crystal; space group; theory; mean atomic volume [Å³ per atom]; experiment
HfTi3O8; Immm; GGA-PBEsol; 10.8; -
B1 SrS; -; LDA; 25.8; volume 27.26 Å³/atom (diffraction)